Tl2SrPbBr6 (space group R3); HSE06; calculated direct band gap 4.332 eV
cubic LuCo₄Au (space group F-43m); HSE06; V/N 14.8 Å^3/atom
monoclinic La₃Y₃Bi₃Te₂Se (space group Cm); PBEsol; longitudinal wave velocity of the polycrystalline aggregate 3.758 km s⁻¹; speed of sound (shear waves, polycrystal) 2.080 km s⁻¹; Debye temperature from elastic wave velocities 220.5 K
trigonal Ba₂BO₃Br (space group P-3m1); HSE06; lattice parameter along the a axis 5.517 angstrom; c 11.14 angstrom; mass per unit volume 4.673 g/cm^3; average nearest-neighbor distance ⟨d_NN⟩ 2.041 angstrom; mean Br–neighbor distance (5 nearest neighbors) 3.408 angstrom; vs observed: a = 5.516, c = 11.019 Å
Ba6InGaO10 (space group I-42m); OFR2; average DOS within approximately ±0.4 eV of the Fermi level 1.096 states/eV per atom
Cd4ZnSe2Te3 (space group R3m); HSE06; E_form -0.63 eV/atom
tetragonal GaAs (space group I4mm); PET-OMat-S (machine-learned potential); lowest zone-centre optic mode frequency (negative when imaginary) 137.5 cm^-1
cubic ScCo₂Sn (space group Fm-3m), +3% biaxial strain in the (001) plane; r2SCAN; magnetic moment per atom 0.32 μ_B/atom; vs observed: unstrained ScCo2Sn (Fm-3m): saturation moment per atom 0.255 μB (at 4.2 or 5 K)
tetragonal Ca₂La₄Sn₂PN (space group I4/mmm); MS0; V/N 29.1 Å^3/atom
monoclinic Ag₂LaYSe₄ (space group P2/m), on the lattice of Na2LaYSe4; r2SCAN; calculated direct band gap 2.251 eV
orthorhombic InAg₂Bi (space group Pmmn); r2SCAN; average DOS within approximately ±0.2 eV of the Fermi level 0.395 states/eV per atom
Zr2Nb2CoIrSi4 (space group C222); r2SCAN; magnetic moment per atom 0.25 μ_B/atom
ZrScRh10 (space group C2/m), -1.5% uniaxial strain along [100]; r2SCAN; lowest zone-centre optic mode frequency (negative when imaginary) 89.15 cm^-1
tetragonal SrGaN (space group P4/nmm); r2SCAN+D3(BJ); average DOS within approximately ±0.2 eV of the Fermi level 0.166 states/eV per atom
tetragonal ZrSn (space group P4/mmm); PBEsol; V/N 21.6 Å^3/atom
tetragonal ScGeSb (space group P4/nmm); PET-OMat-S (machine-learned potential) (remark: without LO-TO splitting); top zone-centre optical mode 200 cm^-1
LuSc2InN4 (space group Pmmm); PBEsol; lowest zone-centre optic mode frequency (negative when imaginary) 110.8 cm^-1; orientation-averaged phonon thermal conductivity at 300 K 11.46 W/m·K; average lattice thermal conductivity of the isotopically pure crystal at 300 K 11.47 W/m·K
orthorhombic TiMo₂TaSi₄ (space group Pmm2); MS1; V/N 14.8 Å^3/atom
orthorhombic W₂PtIr (space group Amm2), on the lattice of W2PtAg; r2SCAN (remark: doubtful: the k-mesh, or the interpolation on it, may be too coarse); resistivity ρ at 300 K 92.0 uOhm cm
hexagonal LuAuO₂ (space group P6₃/mmc); MACE-MPA-0 (machine-learned potential); lowest zone-centre optic mode frequency (negative when imaginary) 35.30 cm^-1
cubic Co₆In₂CN (space group Fm-3m); r2SCAN; magnetic moment per atom 0.69 μ_B/atom
orthorhombic RbNa₂H₃ (space group Immm); LMBJ (remark: doubtful); orientationally averaged effective hole mass (harmonic average) 3.175 m0
RbRhF6 (space group R-3m); PBEsol; magnetic moment per atom 0.25 μ_B/atom
tetragonal Li₂NaNbSe₄ (space group I-42m); PBEsol (remark: doubtful); mean electronic dielectric constant ε_∞ 7.153; n_∞ (orientational average) 2.674
rhombohedral FeSnF₆ (space group R-3); MS0; magnetic moment per atom 0.50 μ_B/atom
tetragonal Mg₃Y₂Hf (space group P4/mmm); PBEsol; V/N 24.4 Å^3/atom
tetragonal NaCdPS₄ (space group I-4); MACE-MPA-0 (machine-learned potential); V/N 26.9 Å^3/atom
MnCrAl (space group P4/nmm); r2SCAN; E_form 0.03 eV/atom
tetragonal Ga₃Al₂As₅ (space group I-4m2); r2SCAN+D3(BJ)+SOC; V/N 22.5 Å^3/atom
monoclinic InHgBi₂P₂ (space group Pm), on the lattice of InHgBi2As2; LDA; average DOS within approximately ±0.2 eV of the Fermi level 0.440 states/eV per atom
rhombohedral Co₂NiSn₄ (space group R-3m); MACE-MPA-0 (machine-learned potential); V/N 18.5 Å^3/atom
tetragonal ScPd₄InGa₂ (space group P4/mmm); HSE06; calculated band gap 0.00 eV